Tersoff (force field) predicts that SiGe3 (P-4m2) has a volume of 21.9 Å³ per atom.

GLLB-SC gives an ultrathin sheet of beta-lead monoxide (Pbcm, orthorhombic) (1L) a calculated smallest direct gap of 5.146 eV. In experiments on bulk PbO (P4/nmm), the smallest direct gap is 2.84 eV (300 K, optical absorption).